Task: estimate the r2SCAN result for α-Al4SiC4.
Answer: density 3.03 g/cm³, energy above competing phases 51 meV/atom and cohesive energy 5.69 eV/atom
Experiment gives it a density of 3.03 g/cm³ (hexagonal).

Task: estimate the derived from Eliashberg theory (on r²SCAN's linear response, with PBEsol's spin-orbit correction) result for CaW2Al4 (I4/mmm, tetragonal).
Answer: depairing current density without defects 0.00 MA/cm²

Q: What does r2SCAN give for Mn6Fe7 (C2/m)?
A: The bulk modulus is 105 GPa.

Task: estimate the Boltzmann equation in the hybrid HSE06 result for Sr2MnHfO6 (I4/m) (temperature: 300).
Answer: mean width of the phonons, as a share of their frequency, at 300 K by the Boltzmann equation in HSE06 2.92 % and share of the lattice thermal conductivity that is tunnelling between modes at 300 K by the Boltzmann equation in HSE06 13.00 %

Q: What does r2SCAN give for Sc2CoZn (Fm-3m, cubic)?
A: The largest atomic moment is 1.50 μB, the magnetisation is 0.09 T, the size of the spin polarisation at Fermi level is 21 % and the lead of parallel spins over the best other order is 28 meV per magnetic atom.

Q: What does MPB, on r²SCAN with the gap of HSE06 give for double perovskite Sr2CdWO6 (P21/c, monoclinic)?
A: The shortest wavelength at which a waveguide's dispersion is anomalous is 662 nm.

Task: estimate the HSE06 result for K2ZnSe2 (Ibam, orthorhombic).
Answer: calculated least direct gap 3.30 eV
Experimentally, K2ZnSe2 (Ibam) has a band gap of 3.4 eV (powder, diffuse reflectance).

Task: estimate the r2SCAN result for CdBe4Te5 (I-4m2, tetragonal).
Answer: lattice thermal conductivity along a at 300 K by the Boltzmann equation in r2SCAN 13.77 W/(m K), lattice thermal conductivity along b at 300 K by the Boltzmann equation in r2SCAN 13.77 W/(m K), lattice thermal conductivity along c at 300 K by the Boltzmann equation in r2SCAN 5.27 W/(m K), free path beyond which half of the heat is carried at 300 K by the Boltzmann equation in r2SCAN 55.3 nm, mean lattice thermal conductivity with one isotope of each element at 300 K by the Boltzmann equation in r2SCAN 11.94 W/(m K) and share of the heat-carrying phonons' scattering that is by four-phonon collisions at 300 K by the Boltzmann equation in r2SCAN 10.1 %

Task: estimate the r²SCAN+U result for BaCaCrF7 (P21/c, monoclinic).
Answer: bulk modulus 58 GPa

Task: estimate the harmonic phonons in HSE06 (as a correction to r²SCAN's) result for BaGa2B2O7 (Cmcm, orthorhombic).
Answer: root-mean-square displacement of O along one axis at 298 K by HSE06 0.100 Å and mean frequency of O's phonons by HSE06 504 cm⁻¹

Q: What does Meep, on r²SCAN give for La6N5 (C2/m, monoclinic)?
A: The contrast of the mask's dense lines is 100 % and the mask's difference in best focus between two pitches is 9.7 nm.

Q: What does strained cells' levels (r²SCAN, without spin-orbit coupling) give for BeCdGe2P4 (I-4, tetragonal)?
A: The electrons' deformation potential is 2.5 eV.

Task: estimate the HSE06+D3 result for Sr2Si (Pnma).
Answer: calculated least direct gap 0.70 eV, density 3.61 g/cm³ and energy above competing phases -41 meV/atom

Task: estimate the r²SCAN+rVV10 result for I-Cu2WSe4.
Answer: lattice thermal conductivity in its best direction at 300 K by the Boltzmann equation in r2SCAN 6.25 W/(m K)

Task: estimate the r2SCAN result for Sc4Ag3Ga (P4/mmm, tetragonal).
Answer: net magnetic moment 0.0 μB per atom

Task: estimate the r2SCAN result for HgZn2Te3 (Cc, monoclinic).
Answer: density 6.46 g/cm³, energy above competing phases 6 meV/atom and cohesive energy 2.14 eV/atom

Q: What does r²SCAN+U give for Co(VO)2(PO4)2 (P21/c, monoclinic)?
A: The formation energy is -2.4 eV per atom.

Task: estimate the r2SCAN result for Sc2MoO6 (P42/mnm, tetragonal).
Answer: shear modulus 89 GPa and Young's modulus 233 GPa

Q: What does r²SCAN, from the optical spectrum give for Ga11Se16 (P-4m2, tetragonal)?
A: The plasma energy of the free electrons is 2.20 eV.

Task: estimate the HSE06 result for PbPr2Se4 (I-42d, tetragonal) (remark: 4f levels left out).
Answer: calculated least direct gap 2.41 eV and calculated band gap with spin-orbit coupling 2.05 eV

Q: What does r²SCAN+rVV10 give for MgCdSe2 (P-4m2, tetragonal)?
A: The density is 4.50 g/cm³, the energy above competing phases is 14 meV/atom and the cohesive energy is 3.22 eV/atom.

Q: What does r2SCAN give for Ca2CuFeO3Se (P4/nmm, tetragonal)?
A: The volume is 14 Å³ per atom.

Q: What does Boltzmann equation in r²SCAN+U, with Ra's mass set to 40.1 give for RaCu2O3 (Cmmm) (temperature: 300, mass of: Ra, mass: 40.1)?
A: The mean width of the phonons, as a share of their frequency, at 300 K by the Boltzmann equation in r2SCAN+U, with one element's mass changed is 2.12 %, the share of the lattice thermal conductivity that is tunnelling between modes at 300 K by the Boltzmann equation in r2SCAN+U, with one element's mass changed is 3.34 %, the share of the heat-carrying phonons' scattering that is by four-phonon collisions at 300 K by the Boltzmann equation in r2SCAN+U, with one element's mass changed is 10.1 % and the free path beyond which half of the heat is carried at 300 K by the Boltzmann equation in r2SCAN+U, with one element's mass changed is 17.8 nm.

Task: estimate the Boltzmann equation in r²SCAN result for Sr2TeF2 (I4/mmm, tetragonal).
Answer: share of the lattice thermal conductivity that is tunnelling between modes at 300 K by the Boltzmann equation in r2SCAN 2.72 %, ratio of the best direction's lattice thermal conductivity to the worst's at 300 K by the Boltzmann equation in r2SCAN 1.54, lattice thermal conductivity in its worst direction at 300 K by the Boltzmann equation in r2SCAN 2.94 W/(m K), mean width of the phonons, as a share of their frequency, at 300 K by the Boltzmann equation in r2SCAN 2.04 % and mean lattice thermal conductivity in r2SCAN at 300 K 3.99 W/(m K)

Q: What does r2SCAN give for HoMnAl (Imma, orthorhombic) (remark: 4f moments left out)?
A: The largest atomic moment is 3.75 μB, the magnetisation is 0.00 T, the size of the spin polarisation at Fermi level is 0.00 % and the lead of parallel spins over the best other order is -61 meV per magnetic atom.

Task: estimate the r2SCAN result for Mg2ZrIn4 (I4/mmm, tetragonal).
Answer: volume 23 Å³ per atom

Q: What does r²SCAN+rVV10 give for the (103) surface of CuZnAuSiTe4 (I-4)?
A: The surface energy is 0.4 J/m².

Q: What does r2SCAN give for wurtzite-stannite Cu2ZnGeS4 (Pmn21)?
A: The density is 4.41 g/cm³, the energy above competing phases is 6 meV/atom and the cohesive energy is 3.68 eV/atom.
In experiments on it, the density is 4.35 g/cm³ (orthorhombic wurtz-stannite, calculated from X-ray cell).

Task: estimate the r2SCAN result for YScSiO5 (C2/c, monoclinic).
Answer: volume 12 Å³ per atom

Task: estimate the r2SCAN result for MgCo2O4 (Fd-3m, cubic).
Answer: lattice thermal conductivity in its best direction at 300 K by the Boltzmann equation in r2SCAN 64.22 W/(m K)

Task: estimate the r2SCAN result for CsCl-type MnNi(211) surface.
Answer: work function 4.2 eV

Q: What does Meep, on r²SCAN with the gap of HSE06 give for MgCd2O3 (Cmc21, orthorhombic)?
A: The wire grid's extinction ratio at 193 nm is 10.3 dB and the wire grid's transmittance at 193 nm is 52 %.